Computed values

Calculations on Cs2HgTe (Fm-3m) with PET-OMAD-S+D3(BJ) (machine-learned potential) yield a volume of 38.9 Å³ per atom. Calculations on CdMgSe2 (No. 122) with PET-OMAD-S+D3(BJ) (machine-learned potential) yield a formation energy of -0.82 eV per atom. With DFT-HSE06, we obtain for a 2D form of PbSe (remark: doubtful) an ionization potential of 6.92 eV. Calculations on Sn2CdMgO6 (No. 146) ((0001) in-plane biaxial strain of +1%) with DFT-PBE yield a volume of 12.7 Å³ per atom. With DFT-PBE, we obtain for CoRh (No. 166) ((11-20) in-plane biaxial strain of +1.2%) a net magnetic moment of 1.19 μB per atom. Calculations on CuPt-type Ga2AsSb with DFT-PBE yield a volume of 27.0 Å³ per atom. With PET-OMAD-S (machine-learned potential), we obtain for Mo3WNbTa3 (No. 35) ((001) in-plane biaxial strain of -0.5%) a volume of 16.3 Å³ per atom. Calculations on In3Co (No. 136) ((001) in-plane biaxial strain of -1.5%) with DFT-PBEsol yield a lattice constant a of 6.668 Å, a lattice constant c of 7.111 Å, a density of 8.474 g/cm³, a mean distance to the nearest neighbour of 2.565 Å, a shortest distance from Co to its first shell of neighbours of 2.542 Å and a longest distance from Co to its first shell of neighbours of 2.813 Å. Measurements on unstrained In3Co (P42/mnm) find a = 6.834, c = 7.092 Å (diffraction). Calculations on Ge3Sn (Fm-3m) with DFT-PBEsol yield a lattice constant a of 6.867 Å, a density of 6.904 g/cm³ and a mean distance to the nearest neighbour of 2.974 Å. With DFT-PBE, we obtain for ZnMgO2 (No. 187) a volume of 11.7 Å³ per atom. Calculations on Mg4SSeTe2 (No. 38) with r²SCAN+rVV10 yield a mean electron effective mass of 0.25 electron masses. Calculations on In2PAs (No. 156) ((0001) in-plane biaxial strain of +1%) with PET-OMat-S+D3(BJ) (machine-learned potential) yield a lowest optical phonon at the zone centre (negative if imaginary) of 29.35 cm⁻¹. Calculations on 21R-SiC with GFN1-xTB (tight binding) yield a calculated smallest direct gap of 2.969 eV. Experiment gives SiC (cubic, F-43m) a smallest direct gap of 6.0 eV (300 K). With DFT-PBE, we obtain for Sn2Si3C2Ge3 (No. 160) a formation energy of 0.41 eV per atom. Calculations on α-GaAsO4 ((11-20) in-plane biaxial strain of +3%) with DFT-PBE yield a lattice constant a of 5.202 Å, a lattice constant c of 12.01 Å, a density of 3.794 g/cm³, a mean distance to the nearest neighbour of 1.743 Å, a shortest distance from As to its first shell of neighbours of 1.717 Å and a longest distance from As to its first shell of neighbours of 1.722 Å. Experiment gives unstrained GaAsO4 (P3121) a = 4.993, c = 11.366 Å (293 K, diffraction). Experiment gives unstrained GaAsO4 (hexagonal, P3121) a density of 4.2 g/cm³. Calculations on HfSi2 (No. 70) with DFT-PBE yield a density of states within about 0.2 eV of the Fermi level of 0.304 states/eV per atom. Calculations on Pt2GeSi (No. 11) with PET-OMat-S (machine-learned potential) yield a formation energy of -0.57 eV per atom. With DFT (LDA), we obtain for α-Ta2C (No. 164) ((0001) in-plane biaxial strain of -2.4%) (remark: without LO-TO splitting) a highest zone-center phonon frequency of 715 cm⁻¹. With DFT-r2SCAN, we obtain for SnTiBa2O6 (No. 123) (-1.2% axial strain in the [001] direction) (remark: doubtful) a mean electron effective mass of 0.73 electron masses. Calculations on Ga5AlP6 (Cm) (+4.5% biaxial strain in the (001) plane) with DFT-PBEsol yield a mean electron effective mass of 0.31 electron masses. Calculations on ZrO2 (Pca21) (-1% biaxial strain in the (001) plane) with rigid-ion Morse (force field) yield an energy relative to the unstrained cell of 4.514 meV/atom and a mean in-plane stress, positive in tension of -6.439 GPa. Calculations on a 2D form of InSe (in-plane εxx = εyy = +3%) with DFT-r2SCAN (remark: without LO-TO splitting) yield a highest zone-center phonon frequency of 217 cm⁻¹. With DFT-PBEsol, we obtain for SiGe (No. 186) ((11-20) biaxial strain, ε∥ = -4.5%, ε⊥ = 0) a lowest optical phonon at the zone centre (negative if imaginary) of 42.16 cm⁻¹. Calculations on Cd2MgS2Se (No. 156) with MACE-MPA-0 (machine-learned potential) yield an elastic constant C44 of 13.31 GPa, a Poisson's ratio (Hill average) of 0.359, a longitudinal speed of sound in a polycrystal of 4.096 km/s, a transverse speed of sound in a polycrystal of 1.919 km/s and an elastic Debye temperature of 215.5 K.